Si: silicon with 1 B, 1 N and 2 H added, and 1 Si removed, structure b0ebb1 / r²SCAN / energy relative to the starting structure -0.52 eV
lanthanum nitride [R3m] / r²SCAN / V/N 19 Å^3/atom [measured: LaN (Fm-3m): volume 18.62 Å³/atom (diffraction)]
GaN: the GaN(10−10) surface with 1 B and 2 O added, and 1 N removed, structure 9244f8 / our DFT code (PBEsol) / energy relative to the starting structure -0.24 eV
AlRu2Gd2 [C2/c] / r²SCAN / mass per unit volume 8.81 g/cc / E_hull (compound itself excluded from the hull) 10 meV/atom / cohesive energy 5.29 eV/atom / DOS at E_F 0.61 per eV per atom
MnP-type palladium monogermanide / r²SCAN / ΔH_f -0.4 eV/atom
MnDySi [Pnma] / r²SCAN / ΔH_f -0.7 eV/atom
CuBa2O2I [C2/m] / GGA-PBE / net spin moment 0.0 Bohr magnetons per atom
Ni2Ga3 [P-3m1], (11-20) surface, no spin / r²SCAN / WF 4.8 eV
diffused junction in Ge (N_Ga = 4×10²⁰ cm⁻³ in a 30 nm starting layer, substrate N_P = 1×10¹⁷ cm⁻³, T_anneal = 850 °C, t_anneal = 0.006 s) / r2SCAN solubilities by mass action, with pair-diffusion equations / electrically active surface concentration 39.9 10¹⁹ cm⁻³
barium hexaselenohypodiphosphate [P2_1/c] / HSE / theoretical minimum vertical gap between the valence and conduction bands 3.23 eV
Pb2Ni2ZrSc [I-42d] / r²SCAN / V/N 20 Å^3/atom
InScS3 [I4_1/amd] / r²SCAN / net spin moment 0.0 Bohr magnetons per atom
Nb3S7 [P-6] / GGA-PBE / ΔH_f -0.8 eV/atom
BaCsAs [P4/nmm] / r2SCAN+rVV10 / mass per unit volume 4.31 g/cc / E_hull (compound itself excluded from the hull) 50 meV/atom / cohesive energy 2.99 eV/atom
BiRa3BO3 [R3m], (11-20) surface / r2SCAN+rVV10 / ionisation energy 2.8 eV
4H-SiC, doped with 10^20.25 cm⁻³ Al, grown at 2100 °C with anion share 1 / VASP (PBEsol with hybrid band edges) / log₁₀ of the hole density in cm⁻³ 17.87 / thermal ionisation energy of the acceptor 0.354 eV / compensating charge density (log10 of the value in cm⁻³) 18.05 / supersaturation in energy terms 0.00998 eV